LiBe2SiGe (P4/nmm), -1.5% biaxial strain in the (001) plane | GGA-PBE | volume 13.9 Å³/atom
WS2, sheet | DFT-LDA | calculated band gap 2.00 eV
demicheleite-(Br) (BiSBr), uniaxial strain ∥ [010]: +2.25% | r²SCAN+D3(BJ) | volume 27.5 Å³/atom; vs expt.: unstrained BiSBr (Pnma): volume = 26.00 Å³/atom (diffraction)
SnBr2 (P-3m1) | rev-vdW-DF2 | volume 34.0 Å³/atom
Hf3TiS8 (Pmm2) | HSE06+D3(BJ) | calculated band gap 1.68 eV
trigonal Sn2CuAu (P-3m1), (10-10) biaxial strain, ε = -2.4% | GGA-PBEsol | density of states within about 0.2 eV of the Fermi level 0.317 states/eV per atom | mean Fermi velocity 11.54 10⁵ m/s | energy relative to the unstrained cell 7.113 meV/atom | mean in-plane stress, positive in tension -2.600 GPa
ZrW2Mo (P2/m) | RPBE | lowest optical phonon at the zone centre (negative if imaginary) 129.4 cm⁻¹
tetragonal Ni (I4/mmm) | GGA-PBEsol | volume 10.5 Å³/atom; vs expt.: Ni (Fm-3m): volume = 10.94 Å³/atom (293 K, diffraction)